DFT results

| compound | space group | case | experiment | functional | remark | calculated energy gap [eV] |
|---|---|---|---|---|---|---|
| monoclinic CsScTe3 | P2_1/c | treated as non-magnetic | - | DFT (r2SCAN) | - | 1.11 |
| Nd2MgTi4O12 | Pm | - | - | hybrid DFT (HSE06) | 4f levels left out | 4.53 |
| KCuS | P63/mmc | - | - | hybrid DFT (HSE06) | - | 1.73 |
| trigonal Tl2SrF4 | P-3m1 | - | - | hybrid DFT (HSE06) | - | 4.54 |
| hexagonal potassium niobate | P6_3/mmc | - | - | hybrid DFT (HSE06) | - | 2.88 |
| hexagonal strontium oxide | P6_3/mmc | - | SrO (Fm-3m): band gap 5.8 eV | hybrid DFT (HSE06) | - | 4.99 |
| ZnBe2I4Br2 | I-42d | - | - | G0W0 with spin-orbit coupling | - | 5.46 |
| NbS2ICl | P-1 | - | - | hybrid DFT (HSE06) | - | 2.24 |
| rhombohedral palladium diphosphide | R-3 | - | PdP2 (C2/c): band gap 0.65 eV | DFT (r2SCAN) | - | 0.08 |
| orthorhombic scandium oxyfluoride | Imma | - | - | hybrid DFT (HSE06) | - | 5.99 |
| Li2GeTeO6 | R3 | - | band gap 4.65 eV (powder, diffuse reflectance) | hybrid DFT (HSE06) | - | 5.41 |
| orthorhombic La3Zn | Cmcm | - | - | DFT (r2SCAN) | - | 0.00 |
| monoclinic SnGeF4 | C2 | - | - | hybrid DFT (HSE06) | - | 4.69 |
| rhombohedral Ba2NI | R3m | - | - | DD-r2SCANH with spin-orbit coupling | - | 2.61 |
| monoclinic ZrTiTe4 | P2/m | - | - | hybrid DFT (HSE06) | - | 0.00 |
| monoclinic Sn5S2Br6 | C2/m | - | - | hybrid DFT (HSE06) | - | 1.96 |
| hexagonal delafossite copper scandium oxide | - | - | CuScO2 (phase not stated): band gap 3.5 eV | hybrid DFT (HSE06) | - | 3.70 |
| alpha-magnesium bismuthide | P-3m1 | - | Mg3Bi2 (amorphous): optical gap 0.42 eV (film, annealed at 200 K, 40.4 at.% Bi, optical absorption) | DFT (r2SCAN) | - | 0.26 |
| tetragonal KLiBeF4 | I-4 | - | - | r2SCAN+rVV10 | - | 7.68 |
| orthorhombic Sn3SeS2 | Pnma | - | - | DD-r2SCANH with spin-orbit coupling | - | 1.37 |
| trigonal GaAsCl | P-3m1 | - | - | HSE06 with spin-orbit coupling | - | 1.09 |
| davemaoite (calcium metasilicate) | Pm-3m | - | - | hybrid DFT (HSE06) | - | 5.85 |
| monoclinic Na3Br3(ClO2)2 | C2/m | - | - | evGW0 | - | 4.63 |
| tetragonal TeOF2 | P4_1 | - | - | hybrid DFT (HSE06) | - | 5.94 |
| K2Nb3Br9 | C2/m | - | - | r2SCAN+rVV10 | - | 1.10 |
| orthorhombic K2NbP2 | Ibam | - | - | hybrid DFT (HSE06) | - | 0.82 |
| hexagonal Th2In | P6_3/mmc | - | - | DFT (r2SCAN) | - | 0.00 |
| monoclinic Ge(TeO3)2 | P2_1 | - | - | hybrid DFT (HSE06) | - | 4.51 |
| ferroelectric lithium niobate | R3c | - | optical gap 3.78 eV (ferroelectric, direct, optical absorption) | hybrid DFT (HSE06) | - | 4.95 |
| monoclinic RbIF2 | C2/m | - | - | hybrid DFT (HSE06) | - | 4.13 |
| Cs2SiOTe2 | P21/m | - | - | DFT (r2SCAN) | - | 2.59 |
| monoclinic lutetium borate | C2/m | - | - | hybrid DFT (HSE06) | - | 6.03 |